Calculated properties

LDA predicts that NaLiNb2O6 (space group R3) (+1.5% [0001] uniaxial strain) (remark: doubtful: the result may have an error that comes from the set-up or the analysis) has a mean electron mass of 1.28 m_e. PBE+U predicts that K2NiO2 (space group I4/mmm) (-3% biaxial strain in the (001) plane) (remark: without LO-TO splitting) has a top optical phonon of 785 cm-1. PBE predicts that Fe5Si3 (space group P63/mcm) has a lattice constant a of 6.703 Å, a lattice constant c of 4.680 Å, a density of 6.628 g/cm³, a mean distance to the nearest neighbour of 2.319 Å, a shortest distance from Fe to its first shell of neighbours of 2.312 Å and a longest distance from Fe to its first shell of neighbours of 2.859 Å. As measured, it has a = 6.759, c = 4.72 Å (D8_8) and a density of 6.55 g/cm³ (hexagonal). revPBE+D3(BJ) gives trigonal selenium (space group P3_221) a shear modulus (Hill average) of 26.59 GPa, a Young's modulus (Hill average) of 63.63 GPa, an elastic constant C11 of 51.31 GPa, an elastic constant C12 of 9.90 GPa and an elastic constant C13 of 30.34 GPa. As measured, it has a shear modulus of 6.46 GPa (gray), a Young's modulus of 23.4 GPa (hexagonal, isotropic average of single-crystal elastic constants, ultrasonics), a C11 of 18.7 GPa (hexagonal, single crystal, 300 K), a C12 of 6.6 GPa (at room temperature, on a single crystal) and a C13 of 25.2 GPa (trigonal, single crystal, 298 K). revPBE predicts that rorisite (CaFCl) (space group P4/nmm) (+1.2% biaxial strain parallel to (100)) has a mean electron mass of 0.75 m_e. PBEsol predicts that a sheet of AgBiCl4 (on the lattice of NaBiCl4) has an ionization energy of 6.2 eV. PBEsol gives CoTiNi2Ge4 (space group Pm) (+2% biaxial strain parallel to (100)) (remark: doubtful) a longest distance from Co to its first shell of neighbours of 2.965 Å. MACE-MPA-0 (machine-learned potential) gives Sc3AlO6 (space group R3) (remark: without LO-TO splitting) a top optical phonon of 642 cm-1. MACE-MPA-0 (machine-learned potential) gives MnFeCo6 (space group P4/mmm) a volume of 11 Å³/atom. PET-OMat-S (machine-learned potential) gives HgMnSSe (space group R3m) a volume of 24 Å³/atom. revPBE+D3(BJ) gives tetragonal SiS2 (space group I-42d) (-0.8% biaxial strain in the (001) plane) (remark: doubtful: it relaxed to a cell whose proportions differ from the given one's by over 8%) an energy relative to the unstrained cell of 0.210 meV/atom and a mean in-plane stress, positive in tension of -0.220 GPa. LDA predicts that SnPbBr4 (space group P2/m) ([010]–[001] shear strain: +1.8%) has a hole mass (harmonic mean over directions) of 0.880 m_e. PBEsol gives ordered Hf0.25Zr0.75O2 (space group Pmm2) (biaxially strained by -3% in the (001) plane, cell otherwise fixed) a mean electron mass of 0.81 m_e. Stillinger-Weber (force field) predicts that Cd2Hg2SSeTe2 (space group Pmm2) has a bulk modulus of 49 GPa. LDA predicts that TiV4Si3 (space group I4/mcm) (-1.2% biaxial strain parallel to (001)) (remark: doubtful: the average over energy may be far from the value at the Fermi level itself, and can even change the other way) has a density of states within about 0.4 eV of the Fermi level of 0.800 states/eV per atom. rSCAN gives ordered HgSe0.5S0.5 (space group P-4m2) a volume of 28 Å³/atom. HSE03 predicts that SnSi13 (space group R3) (cell parameters taken from GeSi13) has a calculated band gap of 0.9 eV. LDA gives cadmium metaarsenate (CdAs2O6) (space group P-31m) (-0.75% biaxial strain parallel to (0001)) an energy relative to the unstrained cell of 1.625 meV/atom and a mean in-plane stress, positive in tension of -3.142 GPa. r2SCAN predicts that CoPb3S4 (space group Cmmm) (remark: not the ground state) has a calculated band gap of 0.0 eV. PET-OMat-S+D3(BJ) (machine-learned potential) gives In4Ga4S3Se5 (space group P3m1) ([1-100]–[0001] shear strain: +2.25%) an energy relative to the unstrained cell of 0.327 meV/atom and a shear stress of 0.180 GPa. HSE06 gives Sc2InGaO6 (space group R3) (+1% biaxial strain in the (0001) plane) a calculated smallest direct gap of 4.556 eV. PBEsol predicts that Ni3Au (space group R-3m) has a lattice constant a of 2.638 Å, a lattice constant c of 24.64 Å, a density of 12.52 g/cm³, a mean distance to the nearest neighbour of 2.472 Å, a shortest distance from Ni to its first shell of neighbours of 2.417 Å and a longest distance from Ni to its first shell of neighbours of 2.700 Å. PBE+D3(BJ) gives Al2InGaSe6 (space group R3) (P = 6 GPa) a volume of 21 Å³/atom. LDA gives CdSnSe2 (space group P4mm) a density of states within about 0.2 eV of the Fermi level of 0.228 states/eV per atom and a mean Fermi velocity of 4.361 10⁵ m/s. PBEsol predicts that Li2AuNbO4 (space group P-6m2) has an energy of formation of -1.6 eV/atom. LDA gives WAsBr (space group P-6m2) (P = 1.5 GPa) a density of states within about 0.2 eV of the Fermi level of 0.741 states/eV per atom. LDA gives Zn3Mn (space group Pm-3m) (cell parameters taken from Ni3Mn) a density of states within about 0.2 eV of the Fermi level of 0.319 states/eV per atom, a mean Fermi velocity of 4.549 10⁵ m/s, a spin polarisation near the Fermi level of -1.70 % and a largest spin moment on one atom of 1.352 μB. Experimentally, unstrained Zn3Mn (α) has an ordered moment of 2.5 μB (for Mn, neutron diffraction). rVV10 gives Ge2SbInTe5 (space group P3m1) (ordered P3m1 structure with 30% unlike-atom pairs) an energy of formation of -0.1 eV/atom. PBE gives LiCuO2 (space group R-3m) (remark: not the ground state; doubtful: it includes the strain energy of another functional's geometry) an energy relative to the C2/m structure of 60.90 meV/atom. r2SCAN predicts that V2RuCoSi2 (space group Pmn2_1) ([010]–[001] shear strain: +3.6%) has a density of states within about 0.4 eV of the Fermi level of 0.773 states/eV per atom, an energy relative to the unstrained cell of 5.737 meV/atom and a shear stress of 4.036 GPa. PW91 gives CoRhAl (space group P3m1) (remark: doubtful: it includes the strain energy of another functional's geometry) an energy of formation of -0.2 eV/atom. PBE gives Li3Mg (space group Fm-3m) a lowest optical phonon at the zone centre (negative if imaginary) of 217.0 cm⁻¹.